Calculated properties

Task: estimate the PBE0@PBE result for tetragonal magnesium zinc oxide Mg₂ZnO₃ (I4/mmm) (under uniaxial strain of +1.6% in the [100] direction, other dimensions fixed).
Answer: calculated VBM–CBM gap 5.0 eV

Q: What does HSE give for tetragonal PrBi₂O₄I (P4/mmm)?
A: The calculated VBM–CBM gap is 0.0 eV.

Task: estimate the HSE06@PBE result for α-aluminum fluoride.
Answer: calculated VBM–CBM gap 9.9 eV
As measured, it has a band gap of 11.0 eV (approximate value).

Q: What does PBE0 give for trigonal Ge₂SbScTe₅ (P3m1) (ε_biax = +3.6% in the (0001) plane, all other strains zero)?
A: The calculated VBM–CBM gap is 1.2 eV.

Q: What does HSE give for a sheet of ZrSnS4?
A: The calculated VBM–CBM gap is 1.1 eV.

Q: What does HSE06@PBE give for monoclinic GeSi₄C₅ (Cm) (external pressure of 12 GPa)?
A: The calculated VBM–CBM gap is 2.3 eV.

Q: What does PBEsol+U give for cubic sodium molybdate (Fd3̄m) (uniaxial strain ∥ [001]: +1%)?
A: The calculated VBM–CBM gap is 4.8 eV.
In experiments on unstrained Na2MoO4 (Fd-3m), the optical gap is 4.57 eV (absorption edge from [F(R)hv]^2 plot, UV-Vis diffuse reflectance).

Q: What does HSE06@PBE give for cubic potassium tantalate?
A: The calculated VBM–CBM gap is 3.9 eV.
In the lab, it shows a band gap of 3.57 eV (cubic perovskite, electroreflectance).

Q: What does PBE0 give for CdNiCl4 (C2/m) (+2.4% uniaxial strain along [010], other dimensions held)?
A: The calculated VBM–CBM gap is 5.1 eV.

Q: What does DFT-LDA give for tetragonal lanthanum titanium aluminum oxide LaTiAl₂O₆ (I4̄2m)?
A: The calculated VBM–CBM gap is 0.0 eV.

Task: estimate the GW (G₀W₀@PBE) result for monoclinic gallium aluminum phosphide GaAl₅P₆ (Cm).
Answer: calculated VBM–CBM gap 2.6 eV

Q: What does GGA-PBE give for Hf4Cr2CN (P-3m1)?
A: The calculated VBM–CBM gap is 0.0 eV.

Q: What does PBE+D3 give for orthorhombic magnesium zinc oxide MgZn₂O₃ (Immm) (cell parameters taken from CdZn₂O₃)?
A: The calculated VBM–CBM gap is 1.0 eV.
As measured, MgZn2O3 (alloy, P63mc) has a band gap of 3.99 eV (film, optical transmission).

Task: estimate the DFT-LDA result for rhombohedral scandium zinc indium oxide ScZnInO₄ (R3m).
Answer: calculated VBM–CBM gap 1.8 eV

Task: estimate the PBE+D3(BJ) result for trigonal Bi₃Te₂Se (P3m1) (ε_biax = +1% in the (0001) plane, all other strains zero).
Answer: calculated VBM–CBM gap 0.0 eV

Task: estimate the GGA-PBEsol result for rhombohedral lead rhenium oxide PbRe₂O₆ (R3̄m).
Answer: calculated VBM–CBM gap 0.0 eV

Q: What does optB88-vdW give for cubic lead gold tantalum oxide Pb₂AuTaO₆ (Fm3̄m)?
A: The calculated VBM–CBM gap is 0.0 eV.

Q: What does LDA (VWN) give for ReSSe (P-3m1)?
A: The calculated VBM–CBM gap is 0.0 eV.
In experiments on ReSSe (alloy, P-1), the optical gap is 1.39 eV (exciton peak in optical absorption).

Task: estimate the r2SCAN+D4 result for monoclinic lithium gold fluoride Li₂Au₃F₆ (C2/m).
Answer: calculated VBM–CBM gap 0.0 eV

Q: What does HSE06@PBE give for rhombohedral Cd₂SSe (R3m) (+1% biaxial strain parallel to (0001))?
A: The calculated VBM–CBM gap is 1.5 eV.

Task: estimate the TPSS result for tetragonal sodium bismuth hafnium oxide NaBiHf₂O₆ (P4/mmm) (external pressure of 10 GPa).
Answer: calculated VBM–CBM gap 2.3 eV

Q: What does GGA-PBEsol give for trigonal magnesium cadmium zinc oxide MgCd₃Zn₄O₈ (P3m1) (ε_biax = +2.25% in the (0001) plane, all other strains zero)?
A: The calculated VBM–CBM gap is 0.0 eV.

Q: What does PW91 give for trigonal tin germanide SnGe₃ (P3m1) (shear strain of +3% between the [11̄00] and [112̄0] directions)?
A: The calculated VBM–CBM gap is 0.0 eV.

Q: What does GGA-PBE give for tetragonal sodium lanthanum hafnium oxide NaLaHf₂O₆ (I4̄2m) (-2% biaxial strain parallel to (110))?
A: The calculated VBM–CBM gap is 3.9 eV.